DFT results

With PBE, we obtain for the La-Fe-Rh compound LaFeRh4 (space group No. 65) a cell volume per atom of 17.2 Å3/atom. Calculations on Gd2FeC2Br (space group No. 38) with r²SCAN+rVV10 yield a cell volume per atom of 17.6 Å3/atom. Calculations on the lithium magnesium tantalum oxide Li2MgTa2O7 (space group No. 8) with r2SCAN yield a cell volume per atom of 11.0 Å3/atom. With r²SCAN+U, we obtain for the manganese chromium oxide Mn2CrO6 (space group No. 1) a cell volume per atom of 9.8 Å3/atom. In the lab, GdLu3S6 (P21/m) shows a volume of 22.55 Å³/atom (diffraction). With r2SCAN, we obtain for the gadolinium lutetium sulfide GdLu3S6 (space group No. 11) a cell volume per atom of 22.2 Å3/atom. Calculations on the lithium tantalum sulfide Li3TaS4 (space group No. 215) with r²SCAN+rVV10 yield a cell volume per atom of 27.0 Å3/atom. Calculations on chromium carbodiimide (space group No. 12) with r²SCAN+rVV10 yield a cell volume per atom of 10.9 Å3/atom. Calculations on PbB2O3F2 (space group No. 157) with HSE06 yield a cell volume per atom of 10.8 Å3/atom. Calculations on the Gd-Pd-Pt-Bi compound GdPd6Pt2Bi (space group No. 38) with r2SCAN yield a cell volume per atom of 16.9 Å3/atom. With r2SCAN, we obtain for the Ca-Rh-In compound Ca2Rh2In (space group No. 127) a cell volume per atom of 21.5 Å3/atom. With r2SCAN, we obtain for aluminum phosphide (space group No. 173) (no spin) a cell volume per atom of 23.7 Å3/atom. With PBE, we obtain for the lithium rhenium oxide Li3ReO5 (space group No. 2) a cell volume per atom of 10.3 Å3/atom.